{"formula": "infinite-layer SrCuO2", "sg": "P4/mmm", "xc": "PBEsol+D3(BJ)", "N(E) within ~0.2 eV of E_F [states/eV per atom]": 0.179, "average v_F [10⁵ m/s]": 6.698}
{"formula": "Cu3PSe4", "sg": "P-43m", "case": "+0.5% biaxial strain in the (001) plane", "xc": "DFT-LDA", "N(E) within ~0.2 eV of E_F [states/eV per atom]": 0.376}
{"formula": "CdAg5Sr", "sg": "I-4m2", "xc": "MS-B86bl", "N(E) within ~0.2 eV of E_F [states/eV per atom]": 0.395}
{"formula": "SnZnMg", "sg": "P63/mmc", "xc": "r2SCAN-L", "remark": "doubtful", "N(E) within ~0.2 eV of E_F [states/eV per atom]": 0.325}
{"formula": "HfTaC2", "sg": "P4/mmm", "xc": "DFT (PBEsol)", "N(E) within ~0.2 eV of E_F [states/eV per atom]": 0.266, "average v_F [10⁵ m/s]": 8.009, "G_Hill [GPa]": 216.0, "Young's modulus (Voigt–Reuss–Hill average) [GPa]": 522.8, "stiffness matrix element C11 [GPa]": 570.6, "stiffness matrix element C12 [GPa]": 202.9, "observed": "HfTaC2 (alloy, Fm-3m): Young's modulus 559.3 GPa"}
{"formula": "BiAg2In", "sg": "Pmmn", "xc": "AM05", "N(E) within ~0.2 eV of E_F [states/eV per atom]": 0.361}
{"formula": "MgTiCu4", "sg": "F-43m", "xc": "r2SCAN meta-GGA", "N(E) within ~0.2 eV of E_F [states/eV per atom]": 0.520, "free-carrier plasma energy averaged over all directions [eV]": 2.712, "ρ_0λ averaged over transport directions [10⁻¹⁶ Ω m²]": 21.26}
{"formula": "AuRuSr2Si2", "sg": "P-4m2", "xc": "r2SCAN+rVV10", "N(E) within ~0.2 eV of E_F [states/eV per atom]": 0.362}
{"formula": "CuPdTiHf", "sg": "P4mm", "xc": "r2SCAN meta-GGA", "N(E) within ~0.2 eV of E_F [states/eV per atom]": 0.526, "average v_F [10⁵ m/s]": 3.950, "free-carrier plasma energy averaged over all directions [eV]": 4.133, "basal-plane Drude plasma energy ħω_p [eV]": 4.233, "free-carrier plasma energy in the c direction [eV]": 3.927, "ρ_0λ averaged over transport directions [10⁻¹⁶ Ω m²]": 13.01}
{"formula": "GaCu4Lu", "sg": "Cmmm", "xc": "DFT-LDA", "N(E) within ~0.2 eV of E_F [states/eV per atom]": 0.448}
{"formula": "CrB-type YSi", "sg": "Cmcm", "case": "+3% biaxial strain in the (100) plane", "xc": "TPSS", "N(E) within ~0.2 eV of E_F [states/eV per atom]": 0.580, "average v_F [10⁵ m/s]": 4.167}
{"formula": "TiSi2-type titanium digermanide", "xc": "AM05", "N(E) within ~0.2 eV of E_F [states/eV per atom]": 0.365}